{"formula": "RuCoSi4", "sg": "P4/mmm", "xc": "WC", "density of states within about 0.2 eV of the Fermi level [states/eV per atom]": 0.414}
{"formula": "CdI2-type palladium ditelluride", "case": "at a pressure of 8 GPa", "observed": "PdTe2 (P-3m1) at ambient pressure: melting point = 1025 K", "xc": "r²SCAN", "density of states within about 0.2 eV of the Fermi level [states/eV per atom]": 0.427, "mean Fermi velocity [10⁵ m/s]": 7.558, "melting point [K]": 1213}
{"formula": "NbTa2CN2", "sg": "P-6m2", "xc": "revPBE", "density of states within about 0.2 eV of the Fermi level [states/eV per atom]": 0.390}
{"formula": "SnSi3Ge4", "sg": "R3m", "case": "-3.6% equibiaxial strain in (10-10)", "xc": "LDA", "density of states within about 0.2 eV of the Fermi level [states/eV per atom]": 0.092, "mean in-plane stress, positive in tension [GPa]": -6.107}
{"formula": "Ga4SeTe5", "sg": "Cm", "xc": "r²SCAN", "remark": "doubtful", "density of states within about 0.2 eV of the Fermi level [states/eV per atom]": 0.250}
{"formula": "IrNi2Cu2Al5", "sg": "Cm", "case": "+2% biaxial strain in the (001) plane", "xc": "vdW-DF-cx", "density of states within about 0.2 eV of the Fermi level [states/eV per atom]": 0.367}
{"formula": "Ba-122 (Ba122)", "case": "+1% uniaxial deformation along [110]", "xc": "PBE", "remark": "doubtful", "density of states within about 0.2 eV of the Fermi level [states/eV per atom]": 0.626, "energy relative to the unstrained cell [meV/atom]": 0.698, "uniaxial stress, positive in tension [GPa]": 1.224}
{"formula": "TiRu", "sg": "Pm-3m", "case": "with the lattice vectors of ScRu", "xc": "revTPSS", "density of states within about 0.2 eV of the Fermi level [states/eV per atom]": 0.250, "mean Fermi velocity [10⁵ m/s]": 6.389}
{"formula": "GaBPAs", "sg": "P3m1", "xc": "WC", "density of states within about 0.2 eV of the Fermi level [states/eV per atom]": 0.081}
{"formula": "Cr3Fe3Sn2", "sg": "P-6m2", "case": "+1% uniaxial strain along [0001]", "xc": "vdW-DF-cx", "density of states within about 0.2 eV of the Fermi level [states/eV per atom]": 0.712, "spin polarisation near the Fermi level [%]": 16.25, "largest spin moment on one atom [μB]": 2.179}
{"formula": "In2GaAlSe6", "sg": "R3", "case": "+1.5% uniaxial strain along [0001]", "xc": "PBEsol", "remark": "doubtful", "density of states within about 0.2 eV of the Fermi level [states/eV per atom]": 0.014}
{"formula": "Ta2Ru2IrCo3", "sg": "C2/m", "case": "+0.75% biaxial strain in the (001) plane", "xc": "PBE", "density of states within about 0.2 eV of the Fermi level [states/eV per atom]": 0.972}
{"formula": "Pt3NiGeSi3", "sg": "Pm", "case": "at a pressure of 5 GPa", "xc": "LDA+SOC", "density of states within about 0.2 eV of the Fermi level [states/eV per atom]": 0.276}
{"formula": "tetragonal SRO", "sg": "I4/mcm", "observed": "SrRuO3 (perovskite, Pnma): ordered moment = 1.4 μB (for Ru, neutron diffraction)", "xc": "PBEsol", "density of states within about 0.2 eV of the Fermi level [states/eV per atom]": 0.519, "spin polarisation near the Fermi level [%]": -23.43, "largest spin moment on one atom [μB]": 1.217}
{"formula": "K2TaNbS6", "sg": "P4/mmm", "xc": "r2SCAN+rVV10", "remark": "doubtful", "density of states within about 0.2 eV of the Fermi level [states/eV per atom]": 0.286}
{"formula": "Ti2Ag", "sg": "I4/mmm", "case": "at a pressure of 1.5 GPa", "xc": "LDA", "density of states within about 0.2 eV of the Fermi level [states/eV per atom]": 0.678, "mean Fermi velocity [10⁵ m/s]": 3.438}
{"formula": "C54 titanium digermanide", "sg": "Fddd", "case": "ε = +1.5% along [010], all other strain components zero", "xc": "PBEsol", "density of states within about 0.2 eV of the Fermi level [states/eV per atom]": 0.363, "energy relative to the unstrained cell [meV/atom]": 2.614, "uniaxial stress, positive in tension [GPa]": 3.708}
{"formula": "Sr2IrSnO6", "sg": "P4/mmm", "xc": "PBE", "density of states within about 0.2 eV of the Fermi level [states/eV per atom]": 0.405, "spin polarisation near the Fermi level [%]": -5.87, "largest spin moment on one atom [μB]": 0.225}
{"formula": "α-Ti", "sg": "P63/mmc", "case": "+2.25% uniaxial strain along [0001]", "xc": "r²SCAN", "density of states within about 0.2 eV of the Fermi level [states/eV per atom]": 0.915, "mean Fermi velocity [10⁵ m/s]": 3.058, "energy relative to the unstrained cell [meV/atom]": 3.858, "uniaxial stress, positive in tension [GPa]": 3.432}
{"formula": "Pd2CuPb", "sg": "P-6m2", "case": "at 4 GPa", "xc": "r2SCAN+rVV10", "density of states within about 0.2 eV of the Fermi level [states/eV per atom]": 0.520}
{"formula": "V2H", "sg": "C2/m", "case": "-3% biaxial strain in the (001) plane", "xc": "PBEsol", "density of states within about 0.2 eV of the Fermi level [states/eV per atom]": 0.699, "mean Fermi velocity [10⁵ m/s]": 3.674}
{"formula": "CoAgAl2", "sg": "P4/mmm", "case": "-2.4% equibiaxial strain in (001)", "xc": "PBEsol", "density of states within about 0.2 eV of the Fermi level [states/eV per atom]": 0.387, "spin polarisation near the Fermi level [%]": 19.00, "largest spin moment on one atom [μB]": 0.412, "energy relative to the unstrained cell [meV/atom]": 6.351, "mean in-plane stress, positive in tension [GPa]": -3.168}
{"formula": "La2IrAuSi2", "sg": "Imm2", "case": "+1.5% uniaxial strain along [100]", "xc": "PBEsol", "density of states within about 0.2 eV of the Fermi level [states/eV per atom]": 0.654, "energy relative to the unstrained cell [meV/atom]": 1.443, "uniaxial stress, positive in tension [GPa]": 1.524}
{"formula": "CsLiAg2Cl6", "sg": "I-4m2", "case": "at 1.5 GPa", "xc": "vdW-DF-cx", "density of states within about 0.2 eV of the Fermi level [states/eV per atom]": 0.244}
{"formula": "Mn6SiSnC2", "sg": "P4/mmm", "case": "+2.4% biaxial strain in the (001) plane", "xc": "r²SCAN", "density of states within about 0.2 eV of the Fermi level [states/eV per atom]": 0.689, "spin polarisation near the Fermi level [%]": -34.03, "largest spin moment on one atom [μB]": 2.854}
{"formula": "KLaRu2O6", "sg": "I-42m", "case": "-1.5% equibiaxial strain in (001)", "xc": "r²SCAN", "density of states within about 0.2 eV of the Fermi level [states/eV per atom]": 0.260, "spin polarisation near the Fermi level [%]": -89.50, "largest spin moment on one atom [μB]": 1.402, "energy relative to the unstrained cell [meV/atom]": 6.318, "mean in-plane stress, positive in tension [GPa]": -5.295}
{"formula": "InAlNSb", "sg": "Cm", "case": "+2% equibiaxial strain in (010)", "xc": "PBEsol", "density of states within about 0.2 eV of the Fermi level [states/eV per atom]": 0.235}
{"formula": "SrRu2As2", "sg": "I4/mmm", "xc": "SCAN", "density of states within about 0.2 eV of the Fermi level [states/eV per atom]": 0.350}
{"formula": "TaMoSe4", "sg": "P-6m2", "xc": "PBE+D3(BJ)", "density of states within about 0.2 eV of the Fermi level [states/eV per atom]": 0.425, "shear modulus (Hill average) [GPa]": 34.54, "Young's modulus (Hill average) [GPa]": 85.03, "elastic constant C11 [GPa]": 173.4, "elastic constant C12 [GPa]": 52.90, "elastic constant C13 [GPa]": 18.55}
{"formula": "Cd4GeS3Te2", "sg": "I4mm", "xc": "LDA", "density of states within about 0.2 eV of the Fermi level [states/eV per atom]": 0.135}
{"formula": "HfVSe4", "case": "two-dimensional crystal", "xc": "PBE", "density of states within about 0.2 eV of the Fermi level [states/eV per atom]": 0.424, "spin polarisation near the Fermi level [%]": 75.03, "largest spin moment on one atom [μB]": 1.209}
{"formula": "Mn2AuAl", "sg": "Pmmm", "case": "+1.5% equibiaxial strain in (001)", "xc": "PBEsol", "density of states within about 0.2 eV of the Fermi level [states/eV per atom]": 0.801, "mean Fermi velocity [10⁵ m/s]": 3.082, "spin polarisation near the Fermi level [%]": -46.40, "largest spin moment on one atom [μB]": 3.012, "energy relative to the unstrained cell [meV/atom]": 3.807, "mean in-plane stress, positive in tension [GPa]": 2.926}